revTPSS gives mullite-type AlBO₄Pb a cell parameter a of 6.932 Å, a b of 5.762 Å and a c of 8.126 Å. Measurements on it find a = 6.921, b = 5.713, c = 8.021 Å (diffraction, on the paper's own axes).

r²SCAN0 gives zinc-blende aluminium antimonide a Debye temperature θD of 309 K. Measurements on it find a Debye temperature of 292 K (referred to 0 K).

r²SCAN, Reuss's bound at 300 K gives rhombohedral tetraboron carbide a bulk modulus B0 of 225 GPa. In experiments on B4C (R-3m), the bulk modulus is 247 GPa.

optB86b-vdW predicts that otavite (cadmium(II) carbonate) in #167 has a heat of formation of -1.5 eV atom⁻¹. Experimentally, it has a formation enthalpy of -178.2 kcal/mol (298 K).

HSE06+D3 predicts that layered perovskite distrontium titanate has an optical permittivity ε_opt of 4.23. Measurements on it find an electronic permittivity of 4.5 (powder, infrared reflectivity fit).

r²SCAN0 gives tiemannite (mercury(II) selenide) a heat of formation of -0.3 eV atom⁻¹. Experiment gives HgSe (F-43m) a formation enthalpy of -58 kJ/mol (α, 298 K, average of high-temperature measurements, third law vapour pressure).

DFT (r2SCAN) gives ZrGeO4 in I41/a a cell volume per atom of 11 Å^3/atom. Experiment gives ZrGeO4 (I41/a) a volume of 10.41 Å³/atom (diffraction).

DFT (PBE) gives scheelite-type barium molybdate(VI) an optical permittivity ε_opt of 3.49.

vdW-DF2 gives MAX-phase GaNTi₂ a heat of formation of -1.1 eV atom⁻¹.

an optimally tuned hybrid with spin-orbit coupling gives Ag₂KS₃Sb in #2 (r2SCAN-optimized structure) a calculated direct gap Eg^dir of 3.00 eV.

r²SCAN0 gives barium iridium trioxide in #221 a cell volume per atom of 13 Å^3/atom. Experiment gives BaIrO3 (Pm-3m) a volume of 13.79 Å³/atom (diffraction).

LAK gives BaNaO₉P₃ in #19 a cell parameter a of 5.731 Å, a b of 11.097 Å and a c of 12.293 Å. When BaNaO9P3 (P212121) is measured, a = 5.785, b = 11.055, c = 12.278 Å (diffraction, on the paper's own axes).

r²SCAN+D4 gives body-centered cubic vanadium metal a spin moment at the V site of 0.00 Bohr magnetons.

PBE0 gives Ru₃Sn₇ in #229 a cell volume per atom of 20 Å^3/atom. Experimentally, Ru3Sn7 (Im-3m) has a volume of 20.46 Å³/atom (293 K, diffraction).

RPBE predicts that xenotime ytterbium(III) phosphate has a cell volume per atom of 13 Å^3/atom. In experiments on YbPO4 (I41/amd), the volume is 11.52 Å³/atom (diffraction).

DFT (r2SCAN) predicts that rhombohedral samarium metal has a cell parameter a of 3.680 Å and a c of 26.449 Å. Experiment gives it a = 3.62, c = 26.249 Å (rhombohedral, Sm type, hexagonal axes).

r²SCAN+rVV10 predicts that B2 NiAl in Pm-3m has a bulk modulus B0 of 181 GPa. Experimentally, it has a bulk modulus of 158 GPa.

r²SCAN0 gives Cs3Bi2I6Cl3 in P-3m1 a calculated direct gap Eg^dir of 3.65 eV. As measured, it has a band gap of 2.07 eV.

vdW-DF2 predicts that platinum in #225 has a spin moment at the Pt site of 0.00 Bohr magnetons.

HSEsol gives chalcopyrite zinc tin diphosphide in #122 a static k value of 12. Experiment gives ZnSnP2 (I-42d) a static permittivity of 10 (chalcopyrite, 300 K).

BEEF-vdW predicts that pyrite ferrous disulfide has a cell parameter a of 5.439 Å. In experiments on it, a = 5.417 Å (diffraction).

revPBE+D3 gives BaGd₂O₅Zn in #62 a static k value of 24. When it is measured, the static permittivity is 17.2 (ceramic, at 9.8 GHz).

hybrid DFT (HSE06) predicts that Br₂LaS₂Sb in #14 (using the r2SCAN-rVV10 relaxed structure) has a calculated energy gap of 3.0 eV.

vdW-DF-cx gives wurtzite magnesium telluride in #186 a heat of formation of -0.8 eV atom⁻¹. When it is measured, the formation enthalpy is -208 kJ/mol (powder, tabulated experimental enthalpy).